Simulation summary

Crystal  Symmetry  System  Theory  Remark  Volume per atom [Å³/atom]  measured
FeSi4Ti3  R3, no. 146  -  PBE  -  14.2  -
ordered PbS0.6Se0.4  R-3m, no. 166  -  PBEsol  -  26.8  -
Mg2O3Zn  P-3m1, no. 164  -  PBEsol  -  9.5  -
C8HfSi7  P3m1, no. 156  -  PBEsol  -  11.0  -
Bi2FeO6Ru  R3, no. 146  -  MACE-MPA-0 (machine-learned potential)  not the ground state  13.0  -
rock salt BaTe  Fm-3m, no. 225  under uniaxial strain of -1.2% in the [001] direction  r2SCAN  -  44.1  unstrained BaTe (Fm-3m): volume 42.62 Å³/atom (diffraction)
Br2FeNiP2  Pm, no. 6  3 GPa  PET-MAD-S 1.6 (machine-learned potential)  -  16.5  -
CdSSe2Zn2  Cm, no. 8  -  PET-OMat-S (machine-learned potential)  -  24.3  -
ordered InP0.5As0.5  Cm, no. 8  -  CHGNet 0.3.0 (machine-learned potential)  -  28.0  -
ordered Al0.75In0.25N  Cm, no. 8  -  PET-OMat-S (machine-learned potential)  -  11.9  -
SnZnSSe  P4/mmm  -  PBEsol  -  21.0  -
Hg2Nb2O7  Fd-3m  -  PBE  -  13.3  -
IrPt2Si4Ti  Pm, no. 6  -  MACE-MPA-0 (machine-learned potential)  -  15.1  -
CrSi2-type Al2W  -  -  LDA  -  14.8  -
MgO5Zr2  Cmcm, no. 63  -  MACE-MPA-0 (machine-learned potential)  -  14.1  -
alpha-WB  I41/amd  -  MACE-MPA-0 (machine-learned potential)  -  10.5  volume 10.27 Å³/atom (diffraction)